- RuCuAl₄ in I422, Ni substituting for Cu (Ni_Cu), 1 in 4: SevenNet-l3i5 (machine-learned potential) substitution energy E_sub -0.75 eV
- TaSTe in R3m: revPBE density of states N(E) averaged over approximately EF ± 0.2 eV 0.967 states/eV per atom, average vF 2.178 10⁵ m/s
- B2 ruthenium monoaluminide, neutral Al-site vacancy (V_Al), 32-atom cell, Ru-rich: r²SCAN defect formation enthalpy ΔHf 3.23 eV
- Mg₂ZnO₃ in P3̄m1: LDA calculated largest gap near EF 2.855 eV, calculated electronic gap between occupied and empty levels 2.855 eV
- delafossite AgInO2 in R-3m: GGA-PBE lattice parameter a 3.340 angstrom, c 19.09 angstrom, ρ 6.882 g/cc, mean nearest-neighbour distance 2.127 angstrom, min. internuclear distance 2.098 angstrom; vs experiment: a = 3.276, c = 18.875 Å (3-layer polytype, powder X-ray diffraction)
- Li2CuMoWO8 in P1: r²SCAN+rVV10 max. atomic spin moment ms 0.680 Bohr magnetons
- Bi₄S₃Se₃ in Pm, ultrathin sheet, 2 layers: rVV10 mean nearest-neighbour distance 2.767 angstrom, height difference Δz between the highest and lowest atoms 22.96 angstrom, mean layer spacing 11.81 angstrom
- rock-salt nickelous oxide, (0 0 1) slab, 12.3 Å film: GGA-PBE (remark: doubtful) density of states N(E) averaged over approximately EF ± 0.2 eV 0.945 states/eV per atom
- AlCu in P6̄m2: GGA-PBEsol lattice parameter a 2.753 angstrom, c 4.039 angstrom, ρ 5.671 g/cc, mean nearest-neighbour distance 2.570 angstrom, min. internuclear distance 2.570 angstrom; vs experiment: AlCu (η, C2/m): density = 5.31 g/cm³
- ScNbAlGaSb₂ in Cm: GGA-PBE density of states N(E) averaged over approximately EF ± 0.4 eV 0.424 states/eV per atom
- YSc₂N₃ in C2/m, neutral N-site vacancy (V_N) (next to 5 Sc and 1 Y), 24-atom cell, from the pure elements: WC (remark: doubtful: it includes the strain energy of another functional's geometry) defect formation enthalpy ΔHf 3.94 eV
- SnGe3Se4 in Pm, neutral Ge vacancy (site 1 of 3), 32-atom cell, from the pure elements: rev-vdW-DF2 defect formation enthalpy ΔHf 1.49 eV